[r2SCAN meta-GGA] Al2Ga2N2AsSb in Pmm2: atomic volume = 18 Å3/atom
[HSE06 hybrid DFT] ferric arsenate in I41md (remark: doubtful: the run may have ended in a false, metastable or unconverged electronic or spin state): ΔHf = -1.3 eV atom⁻¹ [measured: FeAsO4 (P21/c): formation enthalpy -899 kJ/mol, or -1.553 eV/atom (298.15 K, calorimetry)]
[DFT (PBEsol)] ordered Cs0.5K0.5NaS in P4mm: conduction-band effective mass = 0.29 m_0
[PBEsol+D3] ordered MgTe0.25Se0.75 in P63mc: hole effective mass (harmonic mean over directions) = 0.536 m_0
[r2SCAN+D3(BJ)] C2F6O3 in P-1, external pressure of 6 GPa: maximum first-shell O–neighbour separation r_max = 1.423 Å, volume strain εV = -21.63 %
[rMS-RPBEl] Zr3Hf2TiGe2Si in Amm2: atomic volume = 19 Å3/atom
[vdW-DF3-opt2] Mg2PN3 in Cmc21: atomic volume = 11 Å3/atom [measured: volume 10.87 Å³/atom (diffraction)]
[DD-PBE0] double perovskite strontium aluminum tantalate in Fm-3m, external pressure of 2 GPa: calculated bandgap = 5.8 eV
[HSE06 hybrid DFT] ZnAlBO4 in I-4: conduction-band effective mass = 0.44 m_0
[DFT (PBEsol)] Ba2RuAlO6 in Fm-3m, applied [110]–[001] shear of +1.5% (remark: not the ground state): net magnetization = 0.3 μ_B/atom
[PET-MAD-S 1.6+D3(BJ) (machine-learned potential)] Ba4Ge3O10 in I4/mmm: wavenumber of the lowest-lying optical phonon at the Brillouin zone centre (negative if imaginary) = 68.41 cm-1
[r2SCAN meta-GGA] Hg4Se3S in P-43m: atomic volume = 29 Å3/atom
[PET-OMat-S (machine-learned potential)] Na3MoO3F3 in R3, -4.5% (0001) biaxial strain, out-of-plane dimension fixed: E_strain = 22.41 meV/atom, avg. in-plane stress (+ = tension) = -6.411 GPa
[DD-r2SCANH] K2CdSiTe4 in I-42m, +3.6% shear strain between [110] and [001]: calculated bandgap = 2.3 eV
[MACE-MPA-0 (machine-learned potential)] Pt2PdGa in Fmmm: bulk modulus = 183 GPa
[HSE06 hybrid DFT] ordered WSe0.25Te1.75 in Cm, uniaxial [001] strain of -1.6%: calculated bandgap = 1.2 eV